Calculated properties

| formula | symmetry | case | functional | remark | result | observed |
|---|---|---|---|---|---|---|
| tetragonal WSi2 | I4/mmm | (110) surface, 9.1 Å film | DFT-PBE | - | mean density of states in a window of roughly ±0.2 eV centred on EF 0.509 states/eV per atom | - |
| CoFe₃ | P4/mmm | - | DFT-PBEsol | - | mean density of states in a window of roughly ±0.2 eV centred on EF 0.650 states/eV per atom; average Fermi velocity 3.231 10⁵ m/s; spin polarisation near the Fermi level -1.16 %; maximum site-projected spin moment 2.526 μ_B | - |
| (111) Cu3Au-type MnPt₃ surface | - | 9.1 Å film | LDA (VWN) | - | mean density of states in a window of roughly ±0.2 eV centred on EF 1.048 states/eV per atom; spin polarisation near the Fermi level 3.67 %; maximum site-projected spin moment 3.939 μ_B | - |
| CoPt2Ni | Pmmm | (110) surface, 8.6 Å film | DFT-PBEsol | - | mean density of states in a window of roughly ±0.2 eV centred on EF 1.175 states/eV per atom; spin polarisation near the Fermi level -59.13 %; maximum site-projected spin moment 2.041 μ_B | - |
| AsNbS₄ | Cm | 2D slab, 1 layer | r2SCAN+rVV10 | doubtful | mean density of states in a window of roughly ±0.2 eV centred on EF 0.105 states/eV per atom | - |
| (001) rock-salt AlAs surface | Fm3̄m | 10.5 Å film | MS2 | - | mean density of states in a window of roughly ±0.2 eV centred on EF 0.357 states/eV per atom | - |
| (100) CaPd₂Ge₂ surface | I4/mmm | 8.7 Å film | DFT-PBE | - | mean density of states in a window of roughly ±0.2 eV centred on EF 0.550 states/eV per atom | - |
| Mn₃Sn | P6₃/mmc | - | DFT (LDA) | - | mean density of states in a window of roughly ±0.2 eV centred on EF 1.092 states/eV per atom; spin polarisation near the Fermi level -10.80 %; maximum site-projected spin moment 2.040 μ_B | ordered moment 3 μB (for Mn, by neutron diffraction) |
| (110) Ti₂Ag surface | I4/mmm | 10.4 Å film | DFT-PBE | - | mean density of states in a window of roughly ±0.2 eV centred on EF 1.510 states/eV per atom | - |
| (110) TiNbCN surface | P4/mmm | 6.5 Å film | DFT-PBE | - | mean density of states in a window of roughly ±0.2 eV centred on EF 0.387 states/eV per atom | - |
| white tin (Sn) | - | (110) face, 6.2 Å film | RPBE | - | mean density of states in a window of roughly ±0.2 eV centred on EF 0.954 states/eV per atom | - |
| (110) γ-TiAl surface | P4/mmm | 12.0 Å film | DFT-PBEsol | - | mean density of states in a window of roughly ±0.2 eV centred on EF 0.896 states/eV per atom | - |
| Cu₂HfP₂ | P3̄m1 | - | DFT-r2SCAN | - | mean density of states in a window of roughly ±0.2 eV centred on EF 0.104 states/eV per atom | - |
| ordered PtGe₀.₅Si₀.₅ | - | (001)-oriented film, about 7 Å thick (on the ordered crystal's own axes), with V for the outermost Ge | r2SCAN+rVV10 | - | mean density of states in a window of roughly ±0.2 eV centred on EF 0.473 states/eV per atom; spin polarisation near the Fermi level 15.28 %; maximum site-projected spin moment 2.252 μ_B | - |
| Re2N | P63/mmc | (10-10) surface, 9.8 Å film | DFT-PBEsol | - | mean density of states in a window of roughly ±0.2 eV centred on EF 0.541 states/eV per atom | - |
| (101̄0) Ni₃Sn surface | P6₃/mmc | 9.1 Å film | DFT-PBEsol | - | mean density of states in a window of roughly ±0.2 eV centred on EF 1.015 states/eV per atom | - |
| (100) PdNiGeSi surface | Pmn2₁ | 10.3 Å film | DFT-PBEsol | - | mean density of states in a window of roughly ±0.2 eV centred on EF 0.362 states/eV per atom | - |
| (101̄0) epsilon-TaN surface | P6̄2m | 15.1 Å film | DFT-r2SCAN | - | mean density of states in a window of roughly ±0.2 eV centred on EF 0.304 states/eV per atom | - |
| CoPd | - | (112̄0)-oriented film, about 8 Å thick, with Pt for the outermost Pd | AM05 | - | mean density of states in a window of roughly ±0.2 eV centred on EF 1.283 states/eV per atom; spin polarisation near the Fermi level -83.10 %; maximum site-projected spin moment 2.046 μ_B | - |
| VSi₂ | - | (0001)-oriented film, about 8 Å thick, with Ta for the outermost V | DFT-PBE | doubtful | mean density of states in a window of roughly ±0.2 eV centred on EF 0.758 states/eV per atom | - |
| YCu | - | (110)-oriented film, about 7 Å thick, with Gd for the outermost Y | DFT-PBE | doubtful | mean density of states in a window of roughly ±0.2 eV centred on EF 1.327 states/eV per atom; spin polarisation near the Fermi level -19.99 % | - |
| (100) CoP surface | Pnma | 5.0 Å film | DFT-PBEsol | - | mean density of states in a window of roughly ±0.2 eV centred on EF 0.912 states/eV per atom | - |
| ZrWC₂ | P6̄m2 | - | WC | - | mean density of states in a window of roughly ±0.2 eV centred on EF 0.174 states/eV per atom | - |
| (101̄0) CrFe₂ surface | P3̄m1 | 13.7 Å film | DFT-r2SCAN | doubtful | mean density of states in a window of roughly ±0.2 eV centred on EF 0.839 states/eV per atom; spin polarisation near the Fermi level 15.23 %; maximum site-projected spin moment 2.703 μ_B | - |